DFT results

Calculations on trigonal Nb₄Ta₃Mo₂ in #164 with MACE-MPA-0 (machine-learned potential) yield a shear modulus (Hill average) of 36.91 GPa, a Young's modulus (Hill average) of 104.5 GPa, an elastic constant C11 of 257.8 GPa, an elastic constant C12 of 171.3 GPa, an elastic constant C13 of 184.9 GPa and an elastic constant C33 of 246.8 GPa.

Calculations on orthorhombic SrAgAs in #71 with PET-MAD-S 1.6 (machine-learned potential) yield a shear modulus (Hill average) of 28.96 GPa, a Young's modulus (Hill average) of 72.73 GPa, an energy relative to the P-6m2 structure of 100.9 meV/atom, a Poisson's ratio (Hill average) of 0.256, a longitudinal speed of sound in a polycrystal of 3.863 km/s and a transverse speed of sound in a polycrystal of 2.213 km/s.

With SevenNet-l3i5 (machine-learned potential), we obtain for tetragonal FeGe₂ in #136 a shear modulus (Hill average) of 25.04 GPa, a Young's modulus (Hill average) of 67.86 GPa, an energy relative to the I4/mcm structure of 73.04 meV/atom and a Poisson's ratio (Hill average) of 0.355.

Calculations on tetragonal Li₃SbO₄ in #139 with PET-OMat-S (machine-learned potential) yield a shear modulus (Hill average) of 79.06 GPa, a Young's modulus (Hill average) of 185.8 GPa, an elastic constant C11 of 264.9 GPa, an elastic constant C12 of 71.16 GPa, an elastic constant C13 of 48.28 GPa and an elastic constant C33 of 98.58 GPa.

With PET-OMat-S (machine-learned potential), we obtain for monoclinic Mn₃Fe₂Co₂ in #8 a shear modulus (Hill average) of 74.81 GPa, a Young's modulus (Hill average) of 194.6 GPa, a Poisson's ratio (Hill average) of 0.300, a longitudinal speed of sound in a polycrystal of 5.613 km/s, a transverse speed of sound in a polycrystal of 2.999 km/s and an elastic Debye temperature of 445.1 K.

With MACE-MPA-0 (machine-learned potential), we obtain for hexagonal MnGa₂Al₆ in #189 a shear modulus (Hill average) of 23.23 GPa, a Young's modulus (Hill average) of 63.42 GPa, an elastic constant C11 of 120.5 GPa, an elastic constant C12 of 73.32 GPa, an elastic constant C13 of 62.24 GPa and an elastic constant C33 of 86.05 GPa.

With PET-OMat-S (machine-learned potential), we obtain for trigonal Ta₃V₂CN₄ in #156 a shear modulus (Hill average) of 205.0 GPa, a Young's modulus (Hill average) of 506.9 GPa, an elastic constant C11 of 598.4 GPa, an elastic constant C12 of 167.8 GPa, an elastic constant C13 of 152.3 GPa and an elastic constant C33 of 750.0 GPa.

With MACE-MPA-0 (machine-learned potential), we obtain for trigonal Ta₃TiW₂C₃ in #156 (remark: doubtful: the cell is unstable against strain in DFT) a shear modulus (Hill average) of 96.36 GPa, a Young's modulus (Hill average) of 256.7 GPa, an elastic constant C11 of 449.8 GPa, an elastic constant C12 of 161.9 GPa, an elastic constant C13 of 155.8 GPa and an elastic constant C33 of 444.8 GPa.

With MACE-MPA-0 (machine-learned potential), we obtain for Pd5AuSn4 in Immm a shear modulus (Hill average) of 31.44 GPa, a Young's modulus (Hill average) of 85.23 GPa, a Poisson's ratio (Hill average) of 0.355, a longitudinal speed of sound in a polycrystal of 3.720 km/s, a transverse speed of sound in a polycrystal of 1.762 km/s and an elastic Debye temperature of 218.4 K.

With MACE-MPA-0+D3(BJ) (machine-learned potential), we obtain for monoclinic Cs₂BiSbO₄ in #5 (remark: doubtful: it relaxed to a cell whose proportions differ from the given one's by over 8%) a shear modulus (Hill average) of 12.83 GPa, a Young's modulus (Hill average) of 32.87 GPa, a Poisson's ratio (Hill average) of 0.281, a longitudinal speed of sound in a polycrystal of 2.694 km/s, a transverse speed of sound in a polycrystal of 1.488 km/s and an elastic Debye temperature of 171.9 K.

With PET-OMat-S (machine-learned potential), we obtain for monoclinic Pd₃PtNi₆ in #8 (Cm-type order, 41% pairs of dissimilar atoms) a shear modulus (Hill average) of 66.86 GPa, a Young's modulus (Hill average) of 179.4 GPa, a highest zone-centre vibration of the computed cell of 259.9 cm⁻¹, an energy relative to the Pm order with 54% unlike pairs of -12.67 meV/atom, a Poisson's ratio (Hill average) of 0.342 and a longitudinal speed of sound in a polycrystal of 4.969 km/s.

Calculations on cubic MoAg in #221 with EAM (force field) yield a shear modulus (Hill average) of 78.68 GPa, a Young's modulus (Hill average) of 210.7 GPa, an energy relative to the Pmma structure of 71.42 meV/atom, a Poisson's ratio (Hill average) of 0.339, a longitudinal speed of sound in a polycrystal of 5.602 km/s and a transverse speed of sound in a polycrystal of 2.764 km/s.

Calculations on orthorhombic IrCr₂AsO₈ in #65 with MACE-MPA-0 (machine-learned potential) yield a shear modulus (Hill average) of 89.97 GPa, a Young's modulus (Hill average) of 236.0 GPa, a Poisson's ratio (Hill average) of 0.311, a longitudinal speed of sound in a polycrystal of 7.033 km/s, a transverse speed of sound in a polycrystal of 3.680 km/s and an elastic Debye temperature of 561.5 K.

With MACE-MPA-0 (machine-learned potential), we obtain for anti-Ruddlesden-Popper Sr₄Sb₂O in #139 a shear modulus (Hill average) of 26.60 GPa, a Young's modulus (Hill average) of 65.65 GPa, an elastic constant C11 of 81.10 GPa, an elastic constant C12 of 19.91 GPa, an elastic constant C13 of 22.48 GPa and an elastic constant C33 of 78.50 GPa.

Calculations on rhombohedral Zr₆Cr in #148 with PET-OMat-S (machine-learned potential) yield a shear modulus (Hill average) of 11.59 GPa, a Young's modulus (Hill average) of 33.26 GPa, an elastic constant C11 of 111.1 GPa, an elastic constant C12 of 80.71 GPa, an elastic constant C13 of 65.99 GPa and an elastic constant C33 of 120.7 GPa.

With DFT-PBEsol, we obtain for orthorhombic ordered Zn₀.₇₅Hg₀.₂₅Se in #25 a shear modulus (Hill average) of 24.09 GPa, a Young's modulus (Hill average) of 63.91 GPa, a Poisson's ratio (Hill average) of 0.327, a longitudinal speed of sound in a polycrystal of 3.885 km/s and a transverse speed of sound in a polycrystal of 1.972 km/s.

With SevenNet-l3i5 (machine-learned potential), we obtain for TiCo3Pd5 in Imm2 a shear modulus (Hill average) of 58.76 GPa, a Young's modulus (Hill average) of 159.4 GPa, a Poisson's ratio (Hill average) of 0.356, a longitudinal speed of sound in a polycrystal of 5.139 km/s, a transverse speed of sound in a polycrystal of 2.428 km/s and an elastic Debye temperature of 337.4 K.

With EAM (force field), we obtain for orthorhombic FeCo₅ in #65 a shear modulus (Hill average) of 53.72 GPa, a Young's modulus (Hill average) of 145.5 GPa, a Poisson's ratio (Hill average) of 0.355, a longitudinal speed of sound in a polycrystal of 5.252 km/s, a transverse speed of sound in a polycrystal of 2.492 km/s and an elastic Debye temperature of 372.9 K.

Calculations on monoclinic AgAlSiS₄ in #5 with PET-OMAD-S (machine-learned potential) yield a shear modulus (Hill average) of 16.83 GPa, a Young's modulus (Hill average) of 44.37 GPa, a Poisson's ratio (Hill average) of 0.318, a longitudinal speed of sound in a polycrystal of 4.412 km/s, a transverse speed of sound in a polycrystal of 2.280 km/s and an elastic Debye temperature of 274.0 K.

Calculations on orthorhombic SbNO in #24 with DFT-r2SCAN yield a shear modulus (Hill average) of 11.54 GPa, a Young's modulus (Hill average) of 29.79 GPa, a Poisson's ratio (Hill average) of 0.291, a longitudinal speed of sound in a polycrystal of 3.053 km/s and a transverse speed of sound in a polycrystal of 1.658 km/s.

Calculations on Ba2CdO3 in I4/mmm (on the lattice of Sr2CdO3) with vdW-DF-C09 yield a shear modulus (Hill average) of 28.70 GPa, a Young's modulus (Hill average) of 81.29 GPa, an elastic constant C11 of 204.6 GPa, an elastic constant C12 of 159.7 GPa and an elastic constant C13 of 102.0 GPa.

With PET-OMat-S (machine-learned potential), we obtain for tetragonal Ta₂Co₂Al in #127 a shear modulus (Hill average) of 78.49 GPa, a Young's modulus (Hill average) of 207.0 GPa, an elastic constant C11 of 246.5 GPa, an elastic constant C12 of 156.4 GPa, an elastic constant C13 of 154.7 GPa and an elastic constant C33 of 290.8 GPa.

Calculations on rutile TiO2 in P42/mnm with MACE-MPA-0 (machine-learned potential) yield a shear modulus (Hill average) of 103.6 GPa, a Young's modulus (Hill average) of 264.8 GPa, an elastic constant C11 of 248.0 GPa, an elastic constant C12 of 166.8 GPa, an elastic constant C13 of 139.0 GPa and an elastic constant C33 of 436.9 GPa. Measurements on it find a shear modulus of 111.5 GPa (polycrystal, 298 K, density 4250 kg/m3, read from graph), a Young's modulus of 283 GPa (rutile, ceramic), a C11 of 271.43 GPa (rutile, single crystal, 298 K), a C12 of 177 GPa, a C13 of 146 GPa (rutile, 298 K) and a C33 of 484 GPa (rutile, single crystal, 293 K).

Calculations on hexagonal CuBiO₂ in #194 with MACE-MPA-0 (machine-learned potential) yield a shear modulus (Hill average) of 21.91 GPa, a Young's modulus (Hill average) of 60.49 GPa, an elastic constant C11 of 106.4 GPa, an elastic constant C12 of 55.05 GPa, an elastic constant C13 of 74.37 GPa and an elastic constant C33 of 174.1 GPa.